- orthorhombic Ru<sub>2</sub>Ge<sub>3</sub>: HSE06 hybrid DFT mean atomic volume 14.9 Å³/atom; vs experiment: volume 14.68 Å³/atom (diffraction)
- Sc<sub>2</sub>Sn<sub>3</sub>N<sub>4</sub> (space group P-3m1): r2SCAN+rVV10 crystal density 5.30 g/cm³, decomposition energy ΔE<sub>d</sub> (compound minus competing phases) 263 meV atom⁻¹, crystal binding energy relative to isolated atoms 4.97 eV atom⁻¹
- CaPb<sub>2</sub>Cd<sub>5</sub>O<sub>8</sub> (space group I4/mmm): r2SCAN meta-GGA calculated E<sub>g</sub> 0.00 eV
- NaBa<sub>2</sub>B<sub>17</sub>C (space group Cm): HSE06 hybrid DFT calculated E<sub>g</sub> 0.80 eV